First-principles data

[DFT (PBEsol)] Rb2KCu3Bi2 (R-3m, #166): formation energy = -0.04 eV/atom
[GLLB-SC] Co8P8Te5Se3 (P1, #1), ε_biax = -1% in the (001) plane: calculated band gap = 0.52 eV
[HSEsol] Ti4InSnC2 (P-6m2, #187): density of states within about 0.2 eV of the Fermi level = 0.277 states/eV per atom, shear modulus (Hill average) = 117.0 GPa, Young's modulus (Hill average) = 281.2 GPa, elastic constant C11 = 326.7 GPa, elastic constant C12 = 89.46 GPa, elastic constant C13 = 70.59 GPa
[DFT (r2SCAN)] Si3GeC2 (Cmc21), +1% uniaxial strain along [100]: hole mass (harmonic mean over directions) = 0.668 m_e, energy relative to the unstrained cell = 1.321 meV/atom, uniaxial stress, positive in tension = 3.236 GPa
[hybrid DFT (HSE06)] Si-V, relaxed from P6/mmm: calculated band gap = 0.00 eV; vs measured: Si (diamond, Fd-3m): band gap = 1.14 eV (298 K)
[TASK] VMo7 (P4/mmm, #123): density of states within about 0.2 eV of the Fermi level = 0.497 states/eV per atom
[hybrid DFT (HSE06)] V2FeNi3 (P4/mmm, #123): formation energy = -0.13 eV/atom
[DFT (r2SCAN)] rutile VO2, +1.5% uniaxial deformation along [110]: mean transverse strain = -0.197 %
[hybrid DFT (HSE06)] CaSc2FeSe6 (R-3, #148): calculated band gap = 0.00 eV
[r2SCAN+rVV10] WAlCu (I4mm, #107): density of states within about 0.2 eV of the Fermi level = 0.368 states/eV per atom, mean Fermi velocity = 5.456 10⁵ m/s
[DFT (r2SCAN)] In2Ga5P7 (R3m): formation energy = -0.45 eV/atom
[r2SCAN+rVV10] AuNi8CuSn2 (P3m1): volume = 12.5 Å³/atom
[DFT (r2SCAN)] AuZn5 (Cmmm, #65): volume = 14.7 Å³/atom
[DFT (r2SCAN)] BaCa2ZnSi2O8 (P-3m1, #164): formation energy = -3.04 eV/atom
[PBEsol+U] MgZn2O3 (P-3m1, #164), under biaxial strain of +1.6% in the (0001) plane, other dimensions fixed: calculated smallest direct gap = 2.153 eV; vs measured: MgZn2O3 (alloy, P63mc): band gap = 3.99 eV (film, optical transmission)
[DFT (PBEsol)] Mg5CrNi2O8 (P4/mmm): bulk modulus = 174 GPa
[GW (G₀W₀@r2SCAN)] PbZrO3 (Pbam), +3% biaxial strain in the (001) plane, other dimensions held: calculated smallest direct gap = 3.713 eV
[DFT (PBEsol)] Bi2HfN2S2 (I4/mmm): calculated band gap = 0.00 eV
[DFT (r2SCAN)] CdCr2VO6 (R3, #146): lattice constant a = 5.126 Å, lattice constant c = 13.73 Å, density = 5.793 g/cm³, longest distance from O to its first shell of neighbours = 2.144 Å
[DFT-LDA] CoIn3 (P4_2/mnm, #136), ε_biax = +0.8% in the (100) plane: density of states within about 0.4 eV of the Fermi level = 0.487 states/eV per atom
[MACE-MPA-0 (machine-learned potential)] Rh5Pd2Zn (I4/mmm, #139) (remark: without LO-TO splitting): highest zone-center phonon frequency = 207 cm-1
[GW (G₀W₀@PBEsol)] AlOBr (Pmmn, #59): calculated band gap = 6.68 eV
[DFT (r2SCAN)] Ba4SbI5 (Immm, #71): calculated smallest direct gap = 1.684 eV
[rev-vdW-DF2+SOC] Cu2Sb-type MnAlGe, +1% uniaxial deformation along [100]: density of states within about 0.2 eV of the Fermi level = 0.564 states/eV per atom, largest spin moment on one atom = 1.738 μB, largest orbital moment on one atom, in size = 0.021 μB; vs measured: unstrained MnAlGe (P4/nmm): ordered moment = 1.4 μB (powder, for Mn, neutron diffraction)
[hybrid DFT (HSE06)] LiAgAlInS4 (I-4, #82): density = 3.614 g/cm³, mean distance to the nearest neighbour = 2.349 Å, lattice constant a = 5.731 Å, lattice constant c = 10.77 Å, mean distance from the In site to its 4 nearest neighbours = 2.472 Å
[DFT (r2SCAN)] GdNi4In (F-43m, #216): net magnetic moment = 1.13 μB/atom; vs measured: saturation moment per atom = 1.15 μB (powder, 2 K, SQUID magnetometry)
[hybrid DFT (HSE06)] TlNiScF6 (P312, #149): net magnetic moment = 0.22 μB/atom
[hybrid DFT (HSE06)] Ba4SrMgN2Bi2 (Cmmm, #65): calculated smallest direct gap = 0.210 eV
[DFT (r2SCAN)] Ni2BiSbO8 (Imm2): net magnetic moment = 0.17 μB/atom
[DFT (PBEsol)] Lu3CuGeS7 (P6_3, #173), under an applied pressure of 7.5 GPa: volume = 17.4 Å³/atom
[DFT (r2SCAN)] Au5BiO5 (C2/m, #12): density of states within about 0.4 eV of the Fermi level = 0.333 states/eV per atom
[hybrid DFT (HSE06)] Na3Zn (Fm-3m): calculated band gap = 0.00 eV